According to PET-OMAD-S (machine-learned potential), the neutral As(Pd) defect (11-fold site) in Pd5ZrAs (space group P4/mmm, no. 123) (relative to the pure elements, supercell of 28 atoms) has a formation energy of 1.49 eV.
At the rVV10 level, Mo3TaS4Se4 (space group Pm, no. 6) shows a density of states within about 0.4 eV of the Fermi level of 0.334 states/eV per atom.
At the r²SCAN level, the (001) facet of perovskite CrCaO3 (7.8 Å thick) (remark: not the ground state) shows a net magnetic moment of 0.40 μB per atom.
At the r²SCAN level, the Zr(Ti) defect (11-fold site) in Ti2Si3 (space group Fmmm, no. 69) (on 1 of 12 sublattice sites) shows a density of states within about 0.4 eV of the Fermi level of 0.320 states/eV per atom.
According to TASK, the (100) surface of Mg2TaN3 (space group Cmc21) (5.1 Å film) has a calculated smallest direct gap of 3.942 eV.
At the B3LYP level, Ga9In15Te12As2Se10 (space group Cm, no. 8) (closely spaced impurity pair) (remark: doubtful: the cells may differ in a second way, such as a distortion that only some of them made, so their differences needn't come from the stated change) shows a calculated widest gap near the Fermi level of 1.111 eV and a calculated gap between filled and empty levels of 1.111 eV.
At the r2SCAN-L level, rock-salt TaC (space group Fm-3m) shows a density of states within about 0.4 eV of the Fermi level of 0.313 states/eV per atom.
At the rVV10 level, a 2D form of Sn2TaZrSe8 (space group P2/m, no. 10) (1-layer slab) shows a density of states within about 0.2 eV of the Fermi level of 0.241 states/eV per atom.
At the CHGNet 0.3.0+D3(BJ) (machine-learned potential) level, beta-Er2Si2O7 shows a volume of 12.9 Å³ per atom. Experiment gives Er2Si2O7 (P21/c) a volume of 12.69 Å³/atom (diffraction).
According to r²SCAN, the neutral V(Fe) defect (13-fold site) in Fe6BSi2 (space group P31m, no. 157) (relative to the pure elements, supercell of 27 atoms) has a formation energy of 1.47 eV.
At the GGA-PBEsol level, the (110) facet of Cu4Ni5Co (space group P4/mmm, no. 123) (7.0 Å thick) shows a work function of 4.94 eV.
According to GGA-PBEsol, AlLuH5F (space group I4mm, no. 107) (remark: doubtful: the cell and its end members may not have kept one structure) has an energy of mixing from LuAlF6 and LuAlH6 in the Fm-3m structure of 0.486 meV/atom.
At the HSE level, the (10-10) facet of Al5Co (space group P-3m1, no. 164) (9.7 Å thick) shows a density of states within about 0.2 eV of the Fermi level of 0.298 states/eV per atom, a spin polarisation near the Fermi level of -8.54 % and a largest spin moment on one atom of 1.806 μB.
According to SevenNet-l3i5 (machine-learned potential), ZrTa2C (space group Cmmm) has a volume of 16.8 Å³ per atom.
According to HSE12, Sn2PtS6 (space group C2/m) has a calculated band gap of 2.58 eV.
At the TASK level, AgAu5 (space group P-6m2, no. 187) shows a density of states within about 0.4 eV of the Fermi level of 0.253 states/eV per atom.
According to r2SCAN+rVV10, the (010) facet of SnPb4Se2Te3 (space group Cm, no. 8) (6.7 Å thick) (remark: doubtful: it includes the strain energy of another functional's geometry) has a surface energy of 0.53 J/m².
According to HSE, the (010) facet of InAuPd4 (space group C2/m, no. 12) (5.9 Å thick) (remark: doubtful: it includes the strain energy of another functional's geometry) has a surface energy of 1.43 J/m².
According to HSE, Mg5SSe4 (space group Immm, no. 71) has a lattice constant a of 3.824 Å, a lattice constant b of 5.416 Å and a lattice constant c of 19.14 Å.
According to GGA-PBEsol, the neutral V(Rh) defect in In3Rh2La3 (space group P-1, no. 2) (relative to the pure elements, supercell of 32 atoms) has a formation energy of 1.46 eV.
According to r²SCAN, vanadium substituting for Al in cubic double perovskite TaAlSr2O6 (on 1 of 4 sublattice sites) has a net spin moment of the cell of 2 μB and a largest spin moment on one atom of 1.477 μB.
At the MS-PBEl level, Ir substituting for Ru (site 1 of 2) in Ru2CoNiAl4 (space group P4/mmm) (1 in 8) shows a density of states within about 0.4 eV of the Fermi level of 0.233 states/eV per atom.
At the GGA-PBEsol level, Zn5Sc4Sr (space group P4/mmm, no. 123) shows a volume of 19.5 Å³ per atom.
At the HSE level, the neutral V(Na) defect in MnNaO4 (space group P21/c, no. 14) (supercell of 24 atoms) shows a calculated gap between filled and empty levels of 1.510 eV, a net spin moment of the cell of 1 μB and a largest spin moment on one atom of 0.488 μB.
According to vdW-DF3-opt1, Ni substituting for Pd in L12 Pd3Sn (space group Pm-3m) (8.33% Ni) has a calculated gap between filled and empty levels of 0.000 eV.
According to GGA-PBEsol, the (110) facet of Mo3Ta3C4 (space group P4mm, no. 99) (6.6 Å thick) has a calculated band gap of 0.00 eV.
At the GGA-PBEsol level, the N(B) defect (site 2 of 2) in rhombohedral MoB2 (on 1 of 16 sublattice sites) shows a substitution energy of 3.91 eV.
According to MACE-MPA-0 (machine-learned potential), Co3FeLa2As2N2 (space group Cm, no. 8) has a formation energy of -0.76 eV per atom.
According to PET-OMat-S (machine-learned potential), In2AgNi2 (space group P3m1, no. 156) has a shear modulus (Hill average) of 31.13 GPa, a Young's modulus (Hill average) of 84.17 GPa, an elastic constant C11 of 135.1 GPa, an elastic constant C12 of 86.99 GPa, an elastic constant C13 of 60.02 GPa and an elastic constant C33 of 169.1 GPa.
At the HSE level, the (110) surface of MgSc4Al5 (space group P4/mmm) (8.9 Å film) shows a calculated band gap of 0.00 eV.
According to r2SCAN+SOC, the (001) surface of Sc2SiSe (space group Cmcm) (3.7 Å film) has a density of states within about 0.2 eV of the Fermi level of 1.103 states/eV per atom.
According to DFT-LDA, a neutral Al vacancy (9-fold site) in Ti6Rh7Al16 (space group Fm-3m) (29-atom cell, from the pure elements) (remark: doubtful: it includes the strain energy of another functional's geometry) has a formation energy of 3.09 eV.